## FeCl2 (Fm-3m)
rev-vdW-DF2 results
remark: not the ground state
mean Fermi velocity ⟨v_F⟩: 0.429 10⁵ m/s
degree of spin polarisation around E_F: -100 %
max. atomic spin moment m_s: 3.505 μ_B
energy relative to the R-3m phase: 381.4 meV per atom
experimental value: FeCl2 (R-3m): ordered moment = 4.5 μB (for Fe, neutron diffraction)

## In8P3As5 (Pm), Pm order with 54% unlike pairs
HSE results
computed bandgap energy: 0.7 eV

## KLaO2 (R-3m), on the lattice of KGdO2
PET-OMat-S (machine-learned potential) results
frequency of the lowest Γ-point optical mode (negative values denote imaginary frequencies): 103.5 cm^-1

## AgNbO3 (Fd-3m)
GGA-PBE results
G_H: 49.78 GPa
aggregate Young's modulus Y (VRH): 131.1 GPa
elastic stiffness constant C11: 171.2 GPa
elastic stiffness constant C12: 92.74 GPa
elastic stiffness constant C44: 58.38 GPa

## GeSSe (C2/m)
PBE+D3(BJ) results
mean atomic volume: 21 A^3/atom

## Sn2BiNbO6 (Amm2)
r²SCAN+rVV10 results
formation energy per atom: -1.8 eV/atom

## Ti2NbVN4 (C2/m), +1.6% biaxial strain in the (100) plane, other dimensions held
r²SCAN results
⟨d_NN⟩: 2.085 Å
min. Nb–1NN distance: 2.161 Å
distance from niobium to the furthest atom in its first coordination sphere: 2.185 Å

## Sn3P4 (P63/m)
PET-MAD-S 1.6 (machine-learned potential) results
bulk modulus: 48 GPa

## Mo2SeS3, sheet, +0.8% biaxial strain in its plane
CHGNet 0.3.0 (machine-learned potential) results
remark: without LO-TO splitting
highest optical phonon frequency at Γ: 401 cm^-1

## bismuth tellurochloride (BiTeCl) (P63mc), +1% biaxial strain in the (0001) plane
revPBE+D3(BJ) results
mean atomic volume: 32 A^3/atom

## PtPdAu2 (P2/m)
GGA-PBE results
D(E) averaged from about 0.2 eV below to about 0.2 eV above E_F: 0.644 states/eV per atom
mean Fermi velocity ⟨v_F⟩: 4.929 10⁵ m/s

## Au6GaSb (Pmm2)
GGA-PBEsol results
D(E) averaged from about 0.2 eV below to about 0.2 eV above E_F: 0.320 states/eV per atom